First-principles data

Q: What does SevenNet-l3i5 (machine-learned potential) give for rhombohedral Ga$_{3}$In$_{2}$As$_{3}$Sb$_{2}$ [R3m, no. 160]?
A: The C$_{44}$ is 15.54 GPa, the Voigt-Reuss-Hill Poisson ratio ν$_{VRH}$ is 0.322 and the theoretical Vickers hardness (H$_{v}$, empirical model) is 2.658 GPa.

Task: estimate the PBEsol result for a substitutional zinc impurity at the nickel site in tetragonal Ni$_{2}$CoFe$_{3}$ [P4/mmm, no. 123] (25% Zn).
Answer: D(E) averaged from about 0.4 eV below to about 0.4 eV above E$_{F}$ 1.073 states/eV per atom, spin polarisation in the vicinity of the Fermi level -27.78 %, total magnetic moment per cell 19.04 μ_B and largest single-site spin moment (m$_{max}$) 2.485 μ_B

Q: What does PW91 give for Si5Ge3 [Cm] (remark: doubtful: it includes the strain energy of another functional's geometry)?
A: The E$_{f}$ is 0.10 eV atom⁻¹.

Task: estimate the PET-OMat-S (machine-learned potential) result for a substitutional lithium impurity in Nb (1 in 32).
Answer: substitutional energy 1.45 eV

Task: estimate the PBEsol result for a neutral gallium vacancy in hexagonal Ga$_{2}$La [P6/mmm, no. 191] (24-atom cell).
Answer: D(E) averaged from about 0.4 eV below to about 0.4 eV above E$_{F}$ 0.663 states/eV per atom

Q: What does LDA give for the (1 1 0) surface of tetragonal ordered Hf$_{0.5}$Zr$_{0.5}$N [P4/mmm, no. 123] (4.5 Å film)?
A: The D(E) averaged from about 0.2 eV below to about 0.2 eV above E$_{F}$ is 0.464 states/eV per atom.

Q: What does PBEsol give for orthorhombic TiZrSrBaO$_{6}$ [Pmm2, no. 25] (remark: doubtful)?
A: The hole eff. mass (directional harmonic avg.) is 1.244 mₑ.

In the lab, Ge2SSe (alloy, Pnma) shows a smallest direct gap of 1.38 eV (polarised absorption and photoreflectance).
Q: What does LDA give for Ge2SSe [P21/m]?
A: The calculated minimum direct energy gap is 1.007 eV.

Q: What does r2SCAN give for the (11$\bar{2}$0) surface of rhombohedral ordered Ga$_{0.5}$Al$_{0.5}$N [R3m, no. 160] (4.7 Å film)?
A: The average nearest-neighbor distance is 1.830 Å, the z$_{max}$ − z$_{min}$ of the slab's atomic positions is 3.243 Å and the closest atom–atom distance is 1.789 Å.

Task: estimate the PBEsol result for a neutral cesium vacancy in cubic AgScCs$_{2}$Cl$_{6}$ [Fm$\bar{3}$m, no. 225] (30-atom cell).
Answer: total magnetic moment per cell 1.001 μ_B and largest single-site spin moment (m$_{max}$) 0.136 μ_B

Experimentally, AlN (phase not stated) has an electron affinity of 1.9 eV (clean surface, approximate).
Task: estimate the PBEsol result for the (1 1 0) surface of zincblende AlN (4.7 Å film).
Answer: conduction band minimum below the vacuum level 3.68 eV

Q: What does PBEsol give for a substitutional germanium impurity at the aluminum site in orthorhombic AlLaO$_{3}$ [Imma, no. 74] (1 in 8)?
A: The a-axis length is 5.375 Å, the b-axis lattice constant is 7.496 Å, the lattice constant c is 5.385 Å, the ⟨d$_{NN}$⟩ (dopant site, 6-fold coordination) is 1.884 Å and the volume change per atom is 0.506 %.

Task: estimate the PBE result for the (0 1 0) surface of orthorhombic CdKCl$_{3}$ [Pnma, no. 62] (4.1 Å film).
Answer: E$_{surf}$ 0.08 J m⁻²

Q: What does PET-OMAD-S (machine-learned potential) give for cubic InNa [Pm$\bar{3}$m, no. 221]?
A: The E$_{f}$ is -0.06 eV atom⁻¹.

Q: What does LDA give for a neutral bromine-on-iodine antisite in hexagonal LaIBr [P$\bar{6}$m2, no. 187] (24-atom cell) (remark: doubtful)?
A: The D(E) averaged from about 0.4 eV below to about 0.4 eV above E$_{F}$ is 0.860 states/eV per atom.

Q: What does RPBE give for Cu substituting for Zn (site 2 of 3) in CdZn3O4 [P3m1] (1 in 12) (remark: doubtful: it includes the strain energy of another functional's geometry)?
A: The substitutional energy is 2.62 eV.